Comparing methods with experiment: volume

Cu5V2O10 (P21/c). Measurements give 11.50 Å³/atom (diffraction). Calculations give 11.27 Å³/atom with r2SCAN+U+rVV10, 11.71 Å³/atom with r2SCAN, 11.6 Å³/atom with r2SCAN+U and 11.63 Å³/atom with r2SCANh.

SrTa4O11 (P6322). In the lab it is 13.05 Å³/atom (295 K, diffraction). Calculations give 13.12 Å³/atom with r2SCAN, 13.05 Å³/atom with HSE06, 13.04 Å³/atom with PBEsol, 13.46 Å³/atom with PET-OMat-S (machine-learned potential) and 13.02 Å³/atom with r2SCAN+rVV10.

BaPr2PdO5 (P4/mbm). Measurements give 15.03 Å³/atom (diffraction). Calculations give 15.31 Å³/atom with r2SCAN and 15.65 Å³/atom with PBE.

Na2MgAlF7 weberite. Experiment gives 11.67 Å³/atom (133 K, diffraction), 11.64 Å³/atom (diffraction) and 11.72 Å³/atom (diffraction). Calculations give 11.79 Å³/atom with the RPA on the volume (on PBEsol's orbitals), 11.48 Å³/atom with r2SCAN+rVV10 and 11.63 Å³/atom with r2SCAN.

K3Ta2AsS11 (Cc). Measurements give 24.22 Å³/atom (100 K, diffraction). Calculations give 25.49 Å³/atom with r2SCAN, 23.14 Å³/atom with HSE06+D3, 24.26 Å³/atom with PBEsol, 26.36 Å³/atom with HSE06 and 26.34 Å³/atom with PBE0.

Al2TiCl8 (C2/c). Experiment gives 26.76 Å³/atom (diffraction). Calculations give 25.61 Å³/atom with r2SCAN+U+rVV10.

BaLa2PtO5 (P4/mbm). In the lab it is 15.73 Å³/atom (diffraction). Calculations give 15.56 Å³/atom with r2SCAN+rVV10, 16.02 Å³/atom with PBE and 15.76 Å³/atom with r2SCAN.

In5S5Cl (P21/m). In the lab it is 23.65 Å³/atom (diffraction). Calculations give 25.18 Å³/atom with PBE, 24.29 Å³/atom with PET-MAD-S 1.6 (machine-learned potential), 23.8 Å³/atom with r2SCAN+rVV10 and 24.42 Å³/atom with r2SCAN.